DFT results

formula	space group	expt.	functional	heat of formation [eV per atom]
beta-MgMoO4	-	formation enthalpy -329.9 kcal/mol, or -2.384 eV/atom (298 K)	HSE	-2.32
AuScS2	R-3m, rhombohedral	-	r²SCAN	-1.39
Be2SnGeSb4	I-4	-	r2SCANh	-0.03
SbSe2	C2/m, monoclinic	-	r2SCAN+rVV10	-0.24
Nd2Ni2Rh	Cmce, orthorhombic	-	r²SCAN	-0.44
zinc-blende GaP	-	formation enthalpy -103 kJ/mol (from red phosphorus, at 298 K, by solution calorimetry in liquid tin)	r²SCAN	-0.53
Ti2Nb2C3	R-3m, rhombohedral	-	GGA-PBEsol	-0.77
Li4Ca2MgGe2N6	C2/m, monoclinic	-	r²SCAN	-0.79
In2AlN3	Cmc21	-	r²SCAN	-0.60
MgCdTe2	P-4m2	-	r2SCAN+rVV10	-0.77
LaInO	P4/nmm, tetragonal	-	r2SCAN+rVV10	-2.30
Y2Ge5	Pmmn, orthorhombic	-	GGA-PBEsol	-0.61
Sr3Cu2Si3	Amm2, orthorhombic	-	r²SCAN	-0.31
ScSbTe3	R3m, rhombohedral	-	HSE06+D3	-0.78
orthorhombic YVO3	-	-	r2SCAN+U	-3.29
Sc3AsTe2	R-3m	-	r²SCAN	-1.47
Sr2Pd4P3	I-4m2	-	r²SCAN	-0.97
SrMnSbF	P4/nmm, tetragonal	-	r²SCAN	-2.06
TlTeS	P1, triclinic	-	HSEsol	-0.17
1T-CoTe2	-	CoTe2 (Pnnm): formation enthalpy -19.5 kcal/mol, or -0.282 eV/atom (measured at 603-723 K, corrected to 298 K with estimated heat capacity change, emf cell)	r2SCAN+rVV10	-0.17
Mn3Rh13	Amm2, orthorhombic	-	r²SCAN	-0.16
Pd5Se	C2/m	-	r²SCAN	-0.10
Tm4S3	Cmmm, orthorhombic	-	r²SCAN	-1.89
InAl3P4	P-43m, cubic	-	HSE	-0.63